First-principles data

hexagonal WMoSe4 (P-6m2, #187) by PBE0 -> computed smallest valence-to-conduction band gap at the same k-point 2.497 eV; vs lab value: WMoSe4 (alloy, P63/mmc): smallest direct gap = 1.56 eV (optical absorption at room temperature)
InGaAlN3 (P3m1), at 3 GPa by HSE06@PBE -> computed smallest valence-to-conduction band gap at the same k-point 1.947 eV
trigonal La2O3 (P-3m1, #164), fixed Y2O3 cell by DFT-PBE -> low-frequency dielectric constant 16; vs lab value: unstrained La2O3 (hexagonal, P-3m1): static permittivity = 30
GaAlTe2, freestanding sheet, under an in-plane biaxial strain of +0.8% by PBE0@PBE -> computed VBM–CBM gap 3.1 eV
trigonal HfMoCN (P3m1, #156), (0001) in-plane biaxial strain of +3% by DFT-PBEsol -> lattice parameter a 3.086 angstrom, lattice parameter c 5.415 angstrom, ρ 11.17 g/cm³, mean NN distance 2.211 angstrom, shortest Mo–neighbor distance in the first coordination shell 2.173 angstrom, distance from molybdenum to the furthest atom in its first coordination sphere 2.218 angstrom
bcc Na by DFT-PBEsol (remark: doubtful) -> lattice parameter a 4.171 angstrom, mean NN distance 3.612 angstrom, shortest distance between sodium and a neighbouring atom 3.612 angstrom; vs lab value: a = 4.291 Å (bcc)
orthorhombic SnGeSi4 (Imm2, #44) by GW (G₀W₀@PBEsol) -> computed VBM–CBM gap 0.7 eV
Sb2Se2Te, sheet by DFT (LDA) (remark: doubtful) -> ionization potential 5.1 eV